AM05 run on tetragonal CoIrAl2 [P4/mmm], m/n superlattice, m = 1, n = 1 finished: volume = 12.3 Å^3/atom
r²SCAN run on orthorhombic CsAg2BrCl2 [Cmcm] finished: volume = 32.0 Å^3/atom
OFR2 run on hexagonal ZrCuGa [P6_3/mmc] finished: volume = 16.2 Å^3/atom
GGA-PBEsol run on orthorhombic BeMg2SSe2 [Imm2] (remark: doubtful) finished: hole eff. mass (directional harmonic avg.) = 0.516 m₀
HSE run on orthorhombic MgZrCo2Ni2 [Imm2], m/n superlattice, m = 1, n = 1 (remark: doubtful: it includes the strain energy of another functional's geometry) finished: formation energy from the elements = -0.25 eV atom⁻¹
LAK run on B19 WIr [Pmma] finished: formation energy from the elements = -0.30 eV atom⁻¹
HSEsol run on CaMgSbI, atomically thin sheet, bilayer, 180° twist, I on top of Ca finished: E_vac − E_VBM = 5.61 eV
TASK run on MnCdSe2 [P-6m2], 4 + 4 superlattice (remark: not the ground state) finished: magnetic moment = 1.25 Bohr magnetons per atom
r²SCAN run on orthorhombic AgRhCo [Pmm2] finished: magnetic moment = 0.99 Bohr magnetons per atom
HSE06+D3(BJ) run on 1T-palladium diselenide finished: computed band-gap energy = 0.00 eV; vs observed: PdSe2 (layered pentagonal, Pbca): band gap = 0.5 eV (optical transmission and reflection)
r²SCAN run on orthorhombic TiSnS4 [P222_1], m/n superlattice, m = 2, n = 2 finished: volume = 26.9 Å^3/atom
mBJ run on hexagonal NaBC [P6_3/mmc] (remark: doubtful) finished: hole eff. mass (directional harmonic avg.) = 0.515 m₀
r²SCAN run on HfNbSi2C4 [Pm], 2 + 2 superlattice finished: DOS within ~0.4 eV of EF = 0.259 states/eV per atom
HSE run on MgZnSn2Sb4 [P2221], 2 + 2 superlattice finished: volume = 33.2 Å^3/atom
EAM (force field) run on PtNi3 [P63/mmc] finished: volume = 11.4 Å^3/atom
TPSS run on NaAgCdSeS [P3m1], 1 + 1 superlattice finished: volume = 23.3 Å^3/atom
r²SCAN run on hcp palladium finished: volume = 15.0 Å^3/atom; vs observed: Pd (Fm-3m): volume = 14.71 Å³/atom (diffraction)
SevenNet-0 (machine-learned potential) run on hexagonal Nb2Ta2AlGa [P-6m2], m/n superlattice, m = 1, n = 1 finished: elastic Debye temperature θD = 201.5 K
GGA-PBEsol run on La2AgPb [Fm-3m] finished: formation energy from the elements = -0.44 eV atom⁻¹
GGA-PBEsol run on tetragonal CeCuOS [P4/nmm] finished: volume = 15.3 Å^3/atom; vs observed: volume = 16.06 Å³/atom (diffraction)
GGA-PBEsol run on Ni2BC [Amm2], 1 + 1 superlattice finished: formation energy from the elements = 0.12 eV atom⁻¹
r²SCAN run on orthorhombic BaPdAgBiSb [Pma2], m/n superlattice, m = 2, n = 2 finished: volume = 26.8 Å^3/atom
MS0 run on monoclinic Sc2Hf4AsP [C2/m], m/n superlattice, m = 2, n = 2 finished: DOS within ~0.4 eV of EF = 0.765 states/eV per atom
HSEsol run on tetragonal CuO (copper(II) oxide) [P4_2/mmc] finished: computed band-gap energy = 0.00 eV